First-principles data

Crystal & Space group & Case & Method & Remark & Result & measured \\
\hline
orthorhombic Nb2 Pd1 & Fmmm, orthorhombic & (100) in-plane biaxial strain of +1% & OFR2 & - & mean atomic volume 17 Å3/atom & - \\
orthorhombic Fe1 Mn1 Pt1 & Imm2, orthorhombic & - & DFT-r2SCAN & not the ground state & N(E) within ~0.2 eV of EF 0.549 states/eV per atom; average band velocity magnitude at EF 4.801 10⁵ m/s; spin polarization near the Fermi level -50.99 %; largest atomic spin magnetic moment 3.684 μ_B & - \\
wakefieldite (YVO4) & - & +1% uniaxial deformation along [001] & DFT-PBEsol & - & minimum optical phonon frequency ω_min at the Γ point (imaginary modes negative) 90.35 cm-1; orientation-averaged phonon thermal conductivity at 300 K 7.178 W/m-K; lattice thermal conductivity κ⊥ (normal to c) at 300 K 6.321 W/m-K; c-axis κ_lat at 300 K 8.893 W/m-K; isotropic average of the lattice thermal conductivity tensor at 300 K in the absence of isotopic disorder 7.186 W/m-K & YVO4 (I41/amd): thermal conductivity = 9.5 W/(m K) (single crystal, along c, undoped, approximate literature average); YVO4 (zircon, I41/amd): thermal conductivity = 9.6 W/(m K) (single crystal, along a, 300 K, undoped); unstrained YVO4 (I41/amd): thermal conductivity = 8.9 W/(m K) (in the basal plane, 295 K, quasi-one-dimensional flash method) \\
cubic Ni4 Sn1 Zr1 & F-43m, cubic & - & DFT (LDA) & - & mean atomic volume 13 Å3/atom & - \\
half-Heusler TiIrAs & F-43m & - & DFT (LDA) & - & hole effective mass mh* harmonically averaged over directions 0.372 m₀ & - \\
orthorhombic Al3 Ti1 & Pmmm, orthorhombic & - & HSEsol & - & N(E) within ~0.2 eV of EF 0.342 states/eV per atom & - \\
SrZrSi2O7 & C2 & +2% biaxial strain in the (001) plane & DFT-PBEsol & without LO-TO splitting & ω_max(Γ) 944 cm-1 & - \\
tetragonal Au1 Hf2 W1 & P4/mmm, tetragonal & - & DFT-PBEsol & - & minimum optical phonon frequency ω_min at the Γ point (imaginary modes negative) 96.30 cm-1 & - \\
monoclinic ordered Ba1.5Sr0.5Ag2S3 & Cm, monoclinic & - & DFT-HSE06 & - & formation enthalpy -1.4 eV atom⁻¹ & - \\
rhombohedral O3 Sr1 Zr1 & R-3, rhombohedral & - & r2SCAN+D3(BJ) & - & mean atomic volume 15 Å3/atom & O3 Sr1 Zr1 (Pnma): volume = 13.79 Å³/atom (diffraction) \\
tetragonal Ge2 Pd1 Zr1 & P4/nmm, tetragonal & using the ZrAuGe2 cell parameters & DFT-r2SCAN & doubtful & N(E) within ~0.2 eV of EF 0.591 states/eV per atom & - \\
CsLi3Br4 & Pm-3m & - & DFT-PBEsol & - & computed band gap Eg 2.9 eV & - \\
Sn2Ge3S2Se3 & R3m & - & DFT-PBEsol & doubtful: it relaxed to a cell whose proportions differ from the given one's by over 8% & mean atomic volume 23 Å3/atom & - \\
hexagonal ordered W0.25Mo0.75Se2 & P-6m2, hexagonal & -0.75% uniaxial deformation along [11-20] & HSE06+D3(BJ) & - & computed band gap Eg 1.1 eV & - \\
triclinic Cd2 Mg4 Se5 Te1 & P1, triclinic & +1% uniaxial deformation along [001] & DFT-PBEsol & - & minimum optical phonon frequency ω_min at the Γ point (imaginary modes negative) 39.41 cm-1; relative permittivity εr (electronic contribution, averaged over directions) 5.706; directionally averaged long-wavelength refractive index 2.389 & - \\
monoclinic C1 La4 S2 Se1 & P2/m, monoclinic & - & DFT-r2SCAN & - & ρ(300 K) 64 micro-ohm cm & - \\
C15 ZrCo2 & Fd-3m, cubic & - & DFT (LDA) & - & computed band gap Eg 0.0 eV & - \\
trigonal C1 N1 Si2 Zr4 & P-3m1, trigonal & (0001) in-plane biaxial strain of -1.5% & DFT (LDA) & - & computed band gap Eg 0.0 eV & - \\
hexagonal Cl2 I1 Rb1 & P6_3/mmc, hexagonal & - & optB88-vdW & - & mean atomic volume 46 Å3/atom & - \\
tetragonal Ag1 Cu1 La1 & P4/nmm, tetragonal & - & DFT-HSE06 & - & minimum optical phonon frequency ω_min at the Γ point (imaginary modes negative) 71.99 cm-1 & - \\
tetragonal Bi1 Er2 N2 & I4/mmm, tetragonal & using the Er2BiO2 cell parameters & DFT-PBEsol & - & total magnetic moment per atom 1.2 μB per atom & - \\
BaIr & R-3m & - & DFT-HSE06 & doubtful & spin polarization near the Fermi level -23.65 % & - \\
rhombohedral I1 K1 O6 Sr2 & R-3, rhombohedral & +1.5% (11-20) biaxial strain, out-of-plane dimension fixed & DFT-r2SCAN & - & strain-induced change in total energy 3.067 meV atom⁻¹; average in-plane stress (σxx + σyy)/2 (tensile > 0) 2.044 GPa & - \\
rhombohedral Cd1 Pb4 S4 Se1 & R3m, rhombohedral & - & DFT (LDA) & - & mean atomic volume 24 Å3/atom & - \\
Ge4I5Br3 & Cm & - & r2SCAN+rVV10 & - & average nearest-neighbor distance around I (CN = 3) 2.994 Å; average nearest-neighbor distance around Br (CN = 3) 2.840 Å & - \\
hexagonal Hf1 Ti2 & P6/mmm, hexagonal & - & rev-vdW-DF2 & - & mean atomic volume 19 Å3/atom & - \\
monoclinic Cs2 I4 In1 K1 & P2/m, monoclinic & - & DFT-r2SCAN & - & minimum optical phonon frequency ω_min at the Γ point (imaginary modes negative) 18.21 cm-1; relative permittivity εr (electronic contribution, averaged over directions) 3.241; directionally averaged long-wavelength refractive index 1.800 & - \\
rhombohedral ordered MgS0.5Se0.5 & R-3m, rhombohedral & - & DFT-r2SCAN & without LO-TO splitting & ω_max(Γ) 351 cm-1 & - \\
tetragonal Al1 C1 Ti1 Y2 & P4/mmm, tetragonal & - & rSCAN & doubtful: it includes the strain energy of another functional's geometry & E_mix (ref. Y3AlC and Ti3AlC, both Pm-3m) 109.3 meV atom⁻¹ & - \\
Sc2RuCo & Fm-3m & - & vdW-DF-C09 & - & mean atomic volume 15 Å3/atom & - \\
KRbNaInF6 & F-43m & - & TM & - & formation enthalpy -2.8 eV atom⁻¹ & - \\
Ag2MgGeS2Te2 & Fmm2 & - & LAK & doubtful: it includes the strain energy of another functional's geometry & formation enthalpy -0.5 eV atom⁻¹ & - \\